Computed values

r²SCAN gives Al2Sr3O6 [R32, #155] a net magnetic moment of 0.0 μB/atom.
r2SCAN+rVV10 gives In2GeSiSe6 [P31m, #157] a net magnetic moment of 0.0 μB/atom.
r²SCAN predicts that LiY2Si2 [P4/mbm] has a net magnetic moment of 0.1 μB/atom.
r2SCANh predicts that LuMg24Al15N32 [P1] has a net magnetic moment of 0.0 μB/atom.
r2SCAN+U gives Ti2SnO6 [C2/m] a net magnetic moment of 0.0 μB/atom.
HSE predicts that In2BaSe4 [Fddd, #70] has a net magnetic moment of 0.0 μB/atom.
r²SCAN predicts that Ag4Pd3 [R-3m, #166] has a net magnetic moment of 0.0 μB/atom.
r²SCAN gives low-temperature Ru2Ge3 a net magnetic moment of 0.0 μB/atom.
r²SCAN predicts that GaBa4Ge3 [Pmm2, #25] (remark: the magnetic order is undecided) has a net magnetic moment of 0.1 μB/atom.
r²SCAN predicts that perovskite ScYO3 has a net magnetic moment of 0.0 μB/atom.
r²SCAN predicts that Ga7Si8AsO28 [P1, #1] has a net magnetic moment of 0.0 μB/atom.
r²SCAN gives Ni15Fe2Ca2 [R-3m, #166] a net magnetic moment of 0.8 μB/atom.
r2SCAN+rVV10 gives In3Cd2Ag3Se8 [P-4, #81] a net magnetic moment of 0.0 μB/atom.
r²SCAN gives Ir2CaGe2 [I4/mmm, #139] a net magnetic moment of 0.0 μB/atom.
r²SCAN gives InCuPd2 [I4/mmm, #139] a net magnetic moment of 0.0 μB/atom.
r²SCAN predicts that Au5Cu7 [P4/mmm, #123] has a net magnetic moment of 0.0 μB/atom.
Experimentally, SnMnNi2 (Fm-3m) has a saturation moment per atom of 1.012 μB (saturation magnetisation). r²SCAN gives Heusler SnMnNi2 a net magnetic moment of 1.1 μB/atom.
HSE predicts that V7TaLa8O32 [P1, #1] has a net magnetic moment of 0.0 μB/atom.
r²SCAN gives Pt3Zr5 [P6_3/mcm, #193] a net magnetic moment of 0.0 μB/atom.
r²SCAN predicts that Zr4ScTe2Se6 [C2/m, #12] has a net magnetic moment of 0.0 μB/atom.
r²SCAN gives Co2Fe [I4/mmm, #139] a net magnetic moment of 2.2 μB/atom.
r2SCANh gives Al2Ag2SeS3 [C2, #5] a net magnetic moment of 0.0 μB/atom.
LDA predicts that Al4Ru3Li [Pmmm, #47] has a net magnetic moment of 0.0 μB/atom.
r2SCAN+rVV10 predicts that CsCdNO3Cl2 [P6_3/mmc, #194] has a net magnetic moment of 0.0 μB/atom.